DFT results

Compound; Symmetry; System; Method; Result; measured
C6H3F3; C2/c; at 4.5 GPa; HSE12; computed direct gap Eg,dir 5.699 eV; -
scheelite-type KTcO4; I41/a; +1.6% biaxial strain in the (001) plane, other dimensions held; DFT-LDA; computed direct gap Eg,dir 3.436 eV; -
C₂H₆Zn; P2₁/c, #14; -; GLLB-SC; computed direct gap Eg,dir 7.288 eV; -
hafnium zirconium oxide (HfZrO₄); Cmmm, #65; -; BEEF-vdW; computed direct gap Eg,dir 3.621 eV; -
sodium ruthenium oxide (NaRuO₃); P2₁/c, #14; -; HSE; computed direct gap Eg,dir 0.459 eV; -
BiBaSe₂F; P4/nmm, #129; +0.5% uniaxial strain along [110]; evGW0@r²SCAN; computed direct gap Eg,dir 0.762 eV; -
CH₃PbNO; Pnma, #62; -; r²SCANh+SOC; computed direct gap Eg,dir 4.570 eV; -
Cd3BeS2Te2; Pm; +1.5% biaxial strain in the (001) plane; HSE; "computed direct gap Eg,dir 1.289 eV; reciprocal of the direction-averaged inverse hole effective mass 0.313 m₀; strain energy 3.152 meV per atom; direction-averaged in-plane stress σip (positive for tension) 1.369 GPa"; -
barium zinc sulfide (Ba₂ZnS₃); Pnma, #62; +0.8% biaxial strain in the (001) plane; optB88-vdW; computed direct gap Eg,dir 2.001 eV; unstrained Ba2ZnS3 (Pnma): band gap = 3.18 eV (powder, optical absorption spectrum)
aluminum sulfide (Al₂S₃); I4₁md, #109; -; GGA-PBEsol; computed direct gap Eg,dir 3.017 eV; Al2S3 (P61): band gap = 4.1 eV
AsSeBr; P3m1; -; HSE06+D3; "computed direct gap Eg,dir 1.825 eV; median optical transition energy 4.330 eV"; -
K₄Cs₂I₅Br; Amm2, #38; +5.4% shear strain between [001] and [010]; HISS+SOC; "computed direct gap Eg,dir 4.821 eV; reciprocal of the direction-averaged inverse hole effective mass 1.044 m₀; strain energy 1.244 meV per atom; tangential stress 0.166 GPa"; -
gamma-N; -; -; SCAN+rVV10; computed direct gap Eg,dir 7.330 eV; N2 (Pa-3): optical gap = 8.5 eV (film, 6 K, VUV absorption)
C₇H₃ClN₂O₂; P-1, #2; +2.25% biaxial strain in the (001) plane, other dimensions held; r²SCAN+D3(BJ); computed direct gap Eg,dir 2.942 eV; -
tetragonal double perovskite AuAgCs₂Cl₆; -; -; B3LYP; computed direct gap Eg,dir 1.557 eV; -
sodium lead cobalt hydride (NaPbCoH₆); F-43m, #216; -; TASK; computed direct gap Eg,dir 2.048 eV; -
4H-ZnS; -; -1% uniaxial strain along [1-100]; HSE; computed direct gap Eg,dir 3.278 eV; unstrained ZnS (4H, P63mc): band gap = 3.85 eV
S; P3₂21, #154; +4.5% biaxial strain in the (11-20) plane, other dimensions held; GW (G0W0@r²SCAN); computed direct gap Eg,dir 3.855 eV; -
Bi3SbO2S4; Cm; at 1.5 GPa; HSE; computed direct gap Eg,dir 1.973 eV; -
Zn₃Cd₂S₃Se₂; R3m, #160; +2.4% uniaxial strain along [0001], other dimensions held; r²SCAN; computed direct gap Eg,dir 1.594 eV; -
Cd₆S₂SeTe₃; Cm, #8; +1% biaxial strain in the (001) plane; HSEsol; computed direct gap Eg,dir 1.137 eV; -
NbTlOBr₄; C2, #5; +0.8% biaxial strain in the (010) plane; r²SCAN+rVV10; computed direct gap Eg,dir 1.603 eV; -
Ge₂H₆O₂S; Cmcm, #63; -0.75% uniaxial strain along [010]; GW (G0W0@HSE06); computed direct gap Eg,dir 5.787 eV; -
Sc3In2Ga2N7; R3m; -; GW (G0W0@r²SCAN); computed direct gap Eg,dir 2.974 eV; -